We ran DFT (PBEsol) on Na2Mg2PSb (space group P4mm, no. 99) (remark: doubtful) and found that its static dielectric constant κ is 18.7.
When La4Ti3O12 (space group R-3) (+1.5% biaxial strain in the (0001) plane) is calculated with r2SCAN meta-GGA, the static dielectric constant κ is 82.9.
We ran r2SCAN meta-GGA on CsNO3 (space group Pmmn, no. 59) (+1% (100) biaxial strain) and found that its static dielectric constant κ is 5.8. Experiment gives unstrained CsNO3 (phase not stated) a static permittivity of 9.4 (in the basal plane, 298 K, at 500 kHz).
When RbK3Na4S4 (space group I4mm, no. 107) (shear strain of +1.8% between the [100] and [001] directions) is calculated with r2SCAN meta-GGA, the static dielectric constant κ is 8.1.
When ZnHfS2O (space group Cc, no. 9) is calculated with r2SCAN meta-GGA, the static dielectric constant κ is 30.5.
We ran DFT (PBEsol) on Cs2AsBr5 (space group I4mm) and found that its static dielectric constant κ is 7.3.
When KVOBr3Cl (space group P1) (-0.75% biaxial strain in the (001) plane) is calculated with DFT (PBEsol) (remark: doubtful), the static dielectric constant κ is 8.9.
When orthorhombic ZnSiN2 (space group Pna2_1, no. 33) ((001)-plane biaxial strain: +1%, cell clamped out of plane) is calculated with r2SCAN+D3(BJ), the static dielectric constant κ is 9.5.
When CaWO4 (space group P2/c, no. 13) (-0.8% (100) biaxial strain) is calculated with r2SCAN meta-GGA, the static dielectric constant κ is 13.6. In experiments on unstrained CaWO4 (I41/a), the static permittivity is 10.7 (powder, microwave permittivity measurement).
We ran r2SCAN meta-GGA on NaLi3Cl3Br (space group Pm-3m, no. 221) and found that its static dielectric constant κ is 58.1.
We ran r2SCAN meta-GGA on AuLaO2 (space group R-3m, no. 166) and found that its static dielectric constant κ is 12.9.
When KNaSnPbBr6 (space group R3, no. 146) is calculated with DFT (PBEsol), the static dielectric constant κ is 22.8.
When Ga4SiO8 (space group C2/m, no. 12) is calculated with r2SCAN meta-GGA, the static dielectric constant κ is 10.6.
When PbSc2SnO6 (space group R3) is calculated with DFT (PBEsol), the static dielectric constant κ is 23.0.
We ran r2SCAN meta-GGA on NaLiSrSiO4 (space group I-4, no. 82) ((001)-plane biaxial strain: -3%, cell clamped out of plane) and found that its static dielectric constant κ is 7.8.
We ran DFT (PBEsol) on InAl3P4 (space group Pmm2) and found that its static dielectric constant κ is 11.3.